DFT results

formula & symmetry & system & method & remark & result & experimental value \\
\hline
Pt3PdGeSi3 & No. 6 & - & PET-OMat-S (machine-learned potential) & - & formation energy per atom -0.6 eV atom⁻¹ & - \\
BiSbI & No. 8 & - & PET-OMAD-S+D3(BJ) (machine-learned potential) & doubtful: the cell is unstable against strain in DFT & bulk modulus K 34 GPa & - \\
Ni2CoPd & No. 123 & - & PW91 & doubtful & total magnetic moment per atom 0.9 μB/atom & - \\
Al2Ga2PAs3 & No. 160 & - & GGA-PBEsol & doubtful & electron effective mass m* 0.08 m_e & - \\
TiZrO4 & No. 115 & - & HSE03 & - & calculated band gap 3.6 eV & TiZrO4 (alloy, Pbcn): band gap = 3.65 eV (diffuse reflectance at room temperature) \\
MgCdZn2O4 & No. 25 & under biaxial strain of -1% in the (100) plane & GGA-PBE & doubtful & directional harmonic mean hole mass ⟨1/mh*⟩⁻¹ 0.543 m_e & - \\
Ba3ZrHf2O9 & No. 123 & - & DFT-LDA & without LO-TO splitting & highest phonon wavenumber at q = 0 (without LO–TO splitting) 758 cm^-1 & - \\
Pt3PdSi4 & No. 6 & - & GGA-PBE & - & near-Fermi-level density of states (DOS, window half-width ≈ 0.2 eV) 0.231 states/eV per atom & - \\
CoRhS2Br2 & - & sheet, on the lattice of CoCrS2Br2 & revPBE & doubtful & work function φ 5.8 eV & - \\
tetragonal perovskite BaTiO3 & - & - & r²SCAN & - & calculated minimum direct band gap 2.766 eV & smallest direct gap = 3.05 eV (tetragonal, single crystal, 298 K, from k^2 extrapolation, optical absorption edge) \\
Hf3CrC2N2 & No. 99 & - & GGA-PBE & - & formation energy per atom -1.1 eV atom⁻¹ & - \\
GaAlP2 & No. 115 & - & GFN1-xTB (tight binding) & - & average volume per atom 22 Å^3/atom & - \\
Ga2AlSb3 & No. 20 & - & PET-OMAD-S+D3(BJ) (machine-learned potential) & - & average volume per atom 28 Å^3/atom & - \\
TiCo & Pm-3m & - & GGA-PBEsol & - & lattice parameter along the a axis 2.936 Å; density ρ 7.010 g/cc; average nearest-neighbor distance ⟨dNN⟩ 2.542 Å; min. Ti–1NN distance 2.542 Å; distance from Ti to its farthest first-shell neighbor 2.542 Å & a = 2.986 Å (powder, X-ray diffraction) \\
O1-NiO2 & - & under biaxial strain of +1.5% in the (0001) plane & DFT-LDA & doubtful & static k value 17 & - \\
tetragonal perovskite PbTiO3 & - & uniaxial strain ∥ [110]: +1.5% & GGA-PBE & - & lattice parameter along the a axis 3.873 Å; lattice parameter c 4.677 Å; density ρ 7.174 g/cc; average nearest-neighbor distance ⟨dNN⟩ 1.996 Å; min. Ti–1NN distance 1.745 Å; distance from Ti to its farthest first-shell neighbor 1.745 Å & unstrained PbTiO3 (P4mm): density = 7.9 g/cm³ (single crystal); unstrained PbTiO3 (P4mm): a = 3.895, c = 4.171 Å (90 K, diffraction) \\
GeBi2S2Te2 & No. 44 & - & GGA-PBEsol & - & calculated band gap 0.0 eV & - \\
WTeMoO9 & No. 156 & under +3% shear between [0001] and [1-100] & GGA-PBEsol & - & average nearest-neighbor distance ⟨dNN⟩ 1.856 Å; min. W–1NN distance 1.855 Å; distance from W to its farthest first-shell neighbor 1.942 Å & - \\
GeSi7 & No. 6 & - & GGA-PBE & - & Hill shear modulus 60.02 GPa; Young's modulus E in the Hill approximation 145.8 GPa & - \\
Ta2MoCo9 & No. 160 & under biaxial strain of -1.6% in the (0001) plane & DFT-LDA & - & average volume per atom 11 Å^3/atom & - \\
VNbO4 & No. 65 & - & MACE-MPA-0 (machine-learned potential) & - & average volume per atom 12 Å^3/atom & - \\
cubic CsPbF3 & - & - & PET-OMat-S (machine-learned potential) & - & average volume per atom 24 Å^3/atom & volume = 21.77 Å³/atom (diffraction) \\
W2MoS6 & - & 2D slab, isotropic in-plane strain of +0.5% & GFN1-xTB (tight binding) & - & electron effective mass m* 0.46 m_e & - \\
GaAl3PAs3 & No. 8 & uniaxial strain ∥ [010]: -0.8% & PBE0@PBE & - & calculated band gap 2.7 eV & - \\
Li5Cl4Br & No. 139 & - & r²SCAN & - & formation energy per atom -2.0 eV atom⁻¹ & - \\
CdMgZn2Te4 & No. 25 & uniaxial strain ∥ [010]: +1.5% & HSE06@PBE & - & calculated minimum direct band gap 1.809 eV & - \\
MgAl2ZrO6 & P4/mmm & - & r²SCAN & doubtful & electron effective mass m* 0.71 m_e & - \\
CsSe2O6 & No. 227 & - & MACE-MPA-0 (machine-learned potential) & - & bulk modulus K 100 GPa & - \\
Cs2Ge2Br3I3 & No. 8 & - & GGA-PBEsol & - & formation energy per atom -1.2 eV atom⁻¹ & - \\
Zn6SeTe5 & No. 164 & - & PET-MAD-S 1.6 (machine-learned potential) & - & formation energy per atom -0.3 eV atom⁻¹ & - \\
CuSbBr4 & No. 10 & at 1 gigapascals & DFT-LDA & - & distance from Cu to its farthest first-shell neighbor 2.599 Å; relative volume variation -2.595 % & - \\
SiO2 & No. 182 & under biaxial strain of +2.4% in the (0001) plane & GGA-PBE & - & lowest ω_opt(Γ) (< 0 if imaginary) -45.18 cm^-1 & - \\